DFT results

Q: What does DFT (PBEsol) give for Gd2SiWO8 [I-4, No. 82] (external pressure of 2 GPa)?
A: The total magnetic moment per atom is 1.17 Bohr magnetons per atom.

Task: estimate the DFT (PBEsol) result for Sr3CuFe2O6 [P4/mmm, No. 123] (biaxially strained by +1.6% in the (001) plane, cell otherwise fixed).
Answer: total magnetic moment per atom 0.55 Bohr magnetons per atom

Q: What does DFT (PBE) give for Fe2Co2PtNi [P4mm, No. 99] (biaxially strained by +2.4% in the (001) plane, cell otherwise fixed)?
A: The total magnetic moment per atom is 1.68 Bohr magnetons per atom.

Q: What does DFT (PBEsol) give for CoNiAl2 [P4/mmm, No. 123] ((110) biaxial strain, ε = -2.4%)?
A: The total magnetic moment per atom is 0.00 Bohr magnetons per atom.

Task: estimate the DFT-LDA result for Mg2VO4 [Fd-3m] (spins ferromagnetic).
Answer: total magnetic moment per atom 0.14 Bohr magnetons per atom

Q: What does r2SCAN meta-GGA give for KMn4SbO7 [Cmc21]?
A: The total magnetic moment per atom is 0.00 Bohr magnetons per atom.

Q: What does HSE03 give for SbVO4 [Cmmm, No. 65] (lattice parameters set to SbNbO4 values)?
A: The total magnetic moment per atom is 0.32 Bohr magnetons per atom.

Task: estimate the revPBE result for Ti3Mn3Sn2 [P-6m2, No. 187] (remark: doubtful).
Answer: total magnetic moment per atom 0.71 Bohr magnetons per atom

Task: estimate the DFT (PBE) result for FeCoPtNi [Pmmm, No. 47] (external pressure of 1.5 GPa).
Answer: total magnetic moment per atom 1.38 Bohr magnetons per atom
In the lab, Fe0.25Co0.25Ni0.25Pt0.25 (alloy, Fm-3m) at ambient pressure shows a saturation moment per atom of 1.464 μB (magnetization isotherm at 50 K).

Task: estimate the DFT (PBEsol) result for MnAu3B2C2 [P-6m2, No. 187] (lattice parameters set to MnRh3B2C2 values).
Answer: total magnetic moment per atom 0.17 Bohr magnetons per atom

Q: What does LDA (VWN) give for SnNiPF [P4/mmm, No. 123] (external pressure of 4 GPa)?
A: The total magnetic moment per atom is 0.17 Bohr magnetons per atom.

Task: estimate the DFT (PBEsol) result for Ru5Ni3 [Im-3m, No. 229].
Answer: total magnetic moment per atom 0.08 Bohr magnetons per atom